Calculated properties

* BaScMg in #74: hybrid DFT (HSE06) (remark: doubtful: the average over energy may be far from the value at the Fermi level itself, and can even change the other way) density of states within about 0.2 eV of the Fermi energy 0.887 states/eV per atom
* ordered Sn0.375Ge0.25Si0.375 in #156: PET-OMat-S (machine-learned potential) average volume per atom 26.8 Å^3/atom
* FeAu5 in #65, on the lattice of PdAu5: WC computed energy band gap 0.00 eV
* ScZrIn in #107: HISS computed energy band gap 0.00 eV
* NbMoS2Se2 in P-6m2: hybrid DFT (HSE06) computed energy band gap 0.00 eV
* LiNbPtCd in #216: DFT (r2SCAN) hole eff. mass (directional harmonic avg.) 0.266 m_0
* BaMg2AsBi in P3m1: PET-MAD-S 1.6 (machine-learned potential) Hill-averaged shear modulus G_H 26.55 GPa, Young's modulus E in the Hill approximation 65.12 GPa, C11 71.35 GPa, C12 23.42 GPa, C13 23.66 GPa, C33 73.05 GPa
* CdAl2Se4 (cadmium aluminum selenide) in #111: DFT-PBEsol average volume per atom 25.2 Å^3/atom; vs experiment: CdAl2Se4 (I-4): volume = 25.20 Å³/atom (diffraction)